compound & space group & system & theory & isotropic aggregate V$_{P}$ [km/s] & speed of sound (shear waves, polycrystal) [km/s] & Debye temperature Θ$_{D}$ from the average sound velocity [K] & experiment \\
\hline
B2 ScCu & Pm-3m & - & MACE-MPA-0 (machine-learned potential) & 5.111 & 2.852 & 365.2 & - \\
Al$_{3}$BN$_{4}$ & P$\bar{4}$3m, No. 215 & - & GGA-PBE & 11.29 & 6.671 & 1043 & - \\
BeRh & Pm$\bar{3}$m, No. 221 & - & PET-OMAD-S (machine-learned potential) & 6.248 & 3.431 & 521.5 & - \\
Ru3OsAl8 & Immm & - & GGA-PBEsol & 7.138 & 4.337 & 596.0 & - \\
pyrite FeSe$_{2}$ & - & - & PET-OMAD-S (machine-learned potential) & 6.036 & 3.740 & 494.3 & FeSe2 (Pnnm): Debye temperature 366 K (calorimetric) \\
Be2AlRh3 & P-3m1 & - & GGA-PBEsol & 6.613 & 3.678 & 541.8 & - \\
ordered CdS$_{0.5}$Se$_{0.5}$ & P$\bar{4}$m2, No. 115 & biaxial ε$_{∥}$ = -1.6%, (001) plane & GGA-PBEsol & 3.877 & 1.721 & 194.6 & - \\
antifluorite Mg$_{2}$Si & - & - & GGA-PBEsol & 7.668 & 4.813 & 571.2 & Debye temperature 578 K (from elastic constants, from measured elastic constants) \\
cubic antiperovskite La$_{3}$AlN & - & same cell size and shape as La$_{3}$InN & MACE-MPA-0 (machine-learned potential) & 4.173 & 2.387 & 263.9 & - \\
rock-salt TiN & Fm-3m & at 7.5 GPa & PET-OMAD-S (machine-learned potential) & 9.554 & 5.464 & 867.5 & TiN (B1, Fm-3m) at ambient pressure: Debye temperature 636 K (calorimetric, computed per mole of metal atoms only, low-temperature specific heat); TiN (Fm-3m) at ambient pressure: longitudinal speed of sound 9.4 km/s (Brillouin scattering), transverse speed of sound 5.72 km/s (Brillouin scattering) \\
B3 BeTe & - & under an applied pressure of 2 GPa & PET-OMAD-S (machine-learned potential) & 4.751 & 2.741 & 326.1 & - \\
TiTaMo$_{2}$ & Fm$\bar{3}$m, No. 225 & - & PET-MAD-S 1.6 (machine-learned potential) & 4.717 & 2.111 & 278.8 & - \\
Heusler NbRu$_{2}$Al & - & under an applied pressure of 9 GPa & PET-OMAD-S (machine-learned potential) & 6.861 & 3.793 & 524.1 & - \\
Mg2Pb & Fm-3m & - & PET-OMAD-S (machine-learned potential) & 3.698 & 2.176 & 240.8 & Debye temperature 275 K (from elastic constants, from measured elastic constants) \\
NbMo2B6 & R-3m & - & GGA-PBE & 8.450 & 4.812 & 766.4 & - \\
zincblende ZnS & F$\bar{4}$3m, No. 216 & uniaxial [110] strain of -1% & GGA-PBEsol & 5.476 & 2.852 & 355.5 & unstrained ZnS (sphalerite, F-43m): longitudinal speed of sound 5.31 km/s (mean value for mineral), transverse speed of sound 2.56 km/s (mean value for mineral); unstrained ZnS (zinc blende, F-43m): Debye temperature 350 K (from elastic constants) \\